Simulation summary

[LAK] InAl3N3As (Pm), at 8 GPa (remark: doubtful: the gap is so narrow that the bands may be crossed or inverted): theoretical bandgap energy = 0.11 eV
[MACE-MPA-0 (machine-learned potential)] LaIrGa5 (P4/mmm, #123): bulk modulus B = 84 GPa
[HSE06] MnAl2Te4 (I-42m, #121), +1.12% shear deformation between [001] and [110]: net spin moment = 0.00 μ_B/atom
[BLYP] CaCu2SiS4 (I-42m, #121), uniaxially strained by +1.6% along [100], zero transverse strain: strain energy = 1.290 meV per atom, stress along the uniaxial loading direction (positive for tension) = 1.371 GPa
[r2SCAN] ScAl4AgSe8 (R3m, #160): average electron effective mass = 0.16 m_0
[AM05] Li4CuSi (P4/mmm, #123): density of electronic states g(E) within roughly 0.2 eV on either side of the Fermi level = 0.321 states/eV per atom
[N12] SrRhF6 (R-3, #148), constrained to the CaRhF6 lattice: density of electronic states g(E) within roughly 0.2 eV on either side of the Fermi level = 0.935 states/eV per atom, spin polarization near the Fermi level = -97.21 %, max. atomic spin moment ms = 0.662 μB
[AM05] Cu3Au-type Ni3In, -1.2% uniaxial strain parallel to [001]: net spin moment = 0.18 μ_B/atom
[optB88-vdW] Rb4OBrI (I4mm, #107) (remark: doubtful): hole effective mass (harmonic mean over directions) = 1.150 m_0
[HSE06] Mg2TiO4 (C2/m), on the lattice of Mg2ZrO4: theoretical bandgap energy = 4.09 eV
[vdW-DF3-opt2] Cu3Se2 (R32, #155): average volume per atom = 16.6 Å³ per atom; vs expt.: Cu3Se2 (P-421m): volume 17.54 Å³/atom (diffraction)
[HSE06] RbLiCaSe2 (I-4m2): ΔEf = -1.55 eV/atom
[PET-OMat-S (machine-learned potential)] KGdTe2 (R-3m, #166): average volume per atom = 37.1 Å³ per atom; vs expt.: volume 35.66 Å³/atom (diffraction)
[PBEsol] ordered Ta0.75Nb0.25Cr2 (P-4m2, #115): average volume per atom = 13.5 Å³ per atom
[r2SCAN] Bi2InTe4Cl (C2/m): modulus of rigidity (Hill average) = 12.12 GPa, Young's modulus E in the Hill approximation = 31.08 GPa, largest normal-mode wavenumber at the simulation cell's Brillouin-zone center = 172.6 cm^-1, VRH Poisson's ratio = 0.282, longitudinal wave velocity of the polycrystalline aggregate = 2.465 km s⁻¹, transverse sound velocity vt of the polycrystalline aggregate = 1.358 km s⁻¹
[HSE06] LaAl2In3Te6 (Cm, #8) (remark: doubtful: it includes the strain energy of another functional's geometry): ΔE_mix vs. R3m LaInTe2 and R3m AlInTe2 = 48.54 meV per atom
[r2SCAN] VB2 (R-3m, #166): minimum optical phonon frequency ω_min at the Γ point (imaginary modes negative) = 284.8 cm^-1
[SevenNet-0+D3(BJ) (machine-learned potential)] dehydroxylated pyrophyllite (Al2Si4O11): average volume per atom = 13.1 Å³ per atom; vs expt.: volume 13.02 Å³/atom (diffraction)
[GAM] NaMgAt3 (P63/mmc, #194), at a pressure of 3 GPa: average volume per atom = 38.2 Å³ per atom
[GAM] ordered AlP0.5Sb0.5 (P3m1, #156): theoretical bandgap energy = 0.34 eV
[rVV10] SnSe (P3m1, #156), +2.4% (0001) biaxial strain, out-of-plane dimension fixed (remark: doubtful: it relaxed to a cell whose proportions differ from the given one's by over 8%): theoretical direct gap Eg,dir = 0.973 eV; vs expt.: unstrained SnSe (orthorhombic layered Pmcn, Pnma): smallest direct gap 1.05 eV (300 K, polarised white-light reflection/transmission)
[PBEsol] Na2In2Se3Te (C2): largest normal-mode wavenumber at the simulation cell's Brillouin-zone center = 210.9 cm^-1
[PBEsol] CaHf2Pt2 (I4/mmm, #139) (remark: without LO-TO splitting): highest-frequency Γ mode without LO–TO splitting = 189 cm^-1
[r²SCAN+D3(BJ)] NbZrS3Te (P3m1, #156): ΔEf = -1.36 eV/atom